Simulation summary

| crystal | symmetry | system | measured | method | remark | electron affinity [eV] |
|---|---|---|---|---|---|---|
| monoclinic Ga4N3As(010) surface | Cm, No. 8 | 6.7 Å thick | - | r2SCAN meta-GGA | - | 4.1 |
| orthorhombic Cd2SiO4(001) surface | Fddd, No. 70 | 5.9 Å thick | - | MS-B86bl | - | 4.9 |
| KTlO | C2/m | (010) surface, 3.6 Å film | - | PBEsol+D3(BJ) | - | 2.0 |
| orthorhombic Al3P2Sb(010) surface | Imm2, No. 44 | 12.1 Å thick | - | optB86b-vdW | - | 4.5 |
| YInV2O8 | I-4m2 | (100) surface, 10.5 Å film | - | HISS | - | 4.1 |
| rhombohedral Al4NP3(11-20) surface | R3m, No. 160 | 5.5 Å thick | - | DFT (PBEsol) | - | 4.9 |
| SrInAlTe4 | - | film with its surfaces parallel to the (100) planes, around 12 Å in thickness, indices relative to the ordered structure's axes | - | v2-sregTM | - | 4.3 |
| monoclinic SnSe | P21/m, No. 11 | two-dimensional (2D) nanosheet, number of layers: 4 | SnSe (orthorhombic (GeS-type, Pnma)): electron affinity = 4.03 eV ((100) face, photoemission plus optical absorption) | HISS | doubtful: the cells may differ in a second way, such as a distortion that only some of them made, so their differences needn't come from the stated change | 3.5 |
| NiTa2O6 | P42/mnm | (100) surface, 9.5 Å film | - | r2SCAN meta-GGA | - | 5.4 |
| monoclinic PbCd2ZnSe4(010) surface | Cm, No. 8 | 8.5 Å thick | - | DFT-LDA | - | 4.1 |
| trigonal KTlAu2Te2(11-20) surface | P-3m1, No. 164 | 4.7 Å thick | - | r2SCAN meta-GGA | - | 3.4 |
| CdInPSe | - | film with its surfaces parallel to the (11-20) planes, ~8 Å thick, indexed on the ordered crystal's axes, outermost P replaced by Sb | - | HSE06 hybrid DFT | - | 3.5 |